DFT results

| compound | space group | case | functional | remark | ω_max(Γ) [cm⁻¹] | measured |
|---|---|---|---|---|---|---|
| γ-Si3N4 | Fd-3m | uniaxial [111] strain of +1.5% | DFT (PBEsol) | without LO-TO splitting | 938 | unstrained Si3N4 (P63/m): highest zone-centre phonon = 1047 cm⁻¹ (Raman) |
| orthorhombic Ta6Cu3Ag | Amm2 | - | PET-OMAD-S (machine-learned potential) | without LO-TO splitting | 198 | - |